Simulation summary

LiLuCrO4 (P4/nmm) by PBE+U → length of lattice vector a 3.575 Å, c 12.40 Å
PbCdSe2 (R3m) by HSE06@PBE → theoretical VBM–CBM gap 1.6 eV
NaNbO3 (Amm2), -3% uniaxial strain along [010], other dimensions held by WC → average electron effective mass 0.45 m0
MnCo₃PbGa₃ (R3) by PBE → largest single-site spin moment (m_max) 3.440 μ_B
Ni4GeSi (C2/m), at 6 GPa by PBEsol → length of lattice vector a 6.663 Å, unit-cell parameter b 3.586 Å, c 6.698 Å, volumetric mass density 7.627 g/cm3, average nearest-neighbour interatomic distance 2.255 Å, average distance from the Ni site to its 10 nearest neighbors 2.496 Å
Ga₄ScAlN₆ (Cm), -3.6% uniaxial strain along [001], other dimensions held by r²SCAN → average electron effective mass 0.24 m0
AgAl₃ (Cmmm), +0.8% uniaxial strain along [010] by PBEsol → distance from aluminum to the furthest atom in its first coordination sphere 2.875 Å
CoPt₂NiSi₄ (Pm) by MACE-MPA-0 (machine-learned potential) → shear modulus (VRH average) 79.05 GPa, VRH Young's modulus 206.3 GPa
Zr₂SnHfO₈ (I-42m) by r²SCAN → volume 11 A^3/atom
AlVO₄ (P-42₁m) by PBEsol → formation energy -2.6 eV per atom
ZrSSe, two-dimensional structure by PBE (remark: doubtful) → CBM depth below vacuum 5.2 eV
RuRhAl2 (P4/mmm), +2% uniaxial strain along [110], other dimensions held by PBE → average nearest-neighbour interatomic distance 2.588 Å, d_min(Rh–first shell) 2.622 Å, distance from rhodium to the furthest atom in its first coordination sphere 2.656 Å
Cu₂HgTiS₄ (I-42m) by PBEsol → formation energy -0.6 eV per atom
B2 YIr (Pm-3m) by PBEsol → volume 19 A^3/atom [experiment: volume 19.65 Å³/atom (diffraction)]
Zr₂GeSiO₈ (I-4) by LDA → theoretical Eg (direct) 4.141 eV
HfTiO₄ (P2₁/c), -1% uniaxial strain along [100] by PBEsol → strain-induced change in total energy 0.638 meV/atom, uniaxial stress σ (positive in tension) -1.752 GPa